YAu4Ag2 in I4/mmm
functional: DFT (PBEsol)
remark: doubtful: two programs disagree under PBEsol
n(193 nm): 0.961

SnC6Si in Amm2, +1% uniaxial strain along [010]
functional: r²SCAN+rVV10
n(193 nm): 1.092
absorption index k at 193 nm: 0.926

PbTiSe3 in Pm-3m
functional: DFT (PBEsol)
remark: doubtful: two programs disagree under PBEsol
n(193 nm): 1.235
absorption index k at 193 nm: 1.364

VW2 in P21/m
functional: DFT (PBEsol)
n(193 nm): 1.126

L12 Pd3Sn in Pm-3m
functional: DFT (PBEsol)
remark: doubtful: two programs disagree under PBEsol
n(193 nm): 1.516

K2PdF3Cl in Amm2
functional: HSE06 hybrid DFT
remark: doubtful: two programs disagree under PBEsol
n(193 nm): 2.045

Pd4CuAgSn2 in P4/nmm
functional: r2SCAN meta-GGA
n(193 nm): 1.751
absorption index k at 193 nm: 1.641

BiF3 in P63/mmc, under an applied pressure of 10 GPa
functional: HSE06 hybrid DFT
remark: doubtful: two programs disagree under PBEsol
n(193 nm): 2.282
measured: BiF3 (phase not stated) at ambient pressure: refractive index = 1.74 (at 589 nm)

ordered Ga0.8Al0.2P in I-4m2, under an applied pressure of 3 GPa
functional: TASK
remark: doubtful
n(193 nm): 2.270

Ga2Se3 in Pnma, on the lattice of Sb2Se3
functional: HSE06 hybrid DFT
remark: doubtful
n(193 nm): 2.120
absorption index k at 193 nm: 1.839
measured: unstrained Ga2Se3 (F-43m): refractive index = 2.7 (Wemple-DiDomenico fit to the index from reflectance below the gap)

Ba2CdSe2F2 in P-4m2
functional: DFT (PBEsol)
n(193 nm): 1.599
absorption index k at 193 nm: 1.643
orientationally averaged refractive index in the long-wavelength limit: 2.251

NaScW2O8 in P-3m1
functional: DFT (PBEsol)
n(193 nm): 1.859
orientationally averaged refractive index in the long-wavelength limit: 1.845
extraordinary minus ordinary refractive index: -0.080

AgBC4P4 in P-43m
functional: DFT (PBEsol)
n(193 nm): 1.647
absorption index k at 193 nm: 0.631
orientationally averaged refractive index in the long-wavelength limit: 1.971
extraordinary minus ordinary refractive index: 0.000

Ga3Al3N4As2 in P3m1, in the Ga3Al3N4P2 lattice
functional: r2SCAN meta-GGA
n(193 nm): 2.411
absorption index k at 193 nm: 2.126

GeHfO3 in P4mm
functional: r2SCAN meta-GGA
remark: doubtful: two programs disagree under PBEsol
n(193 nm): 2.339

In6PSb5 in Pmmm
functional: DFT (PBEsol)
n(193 nm): 0.344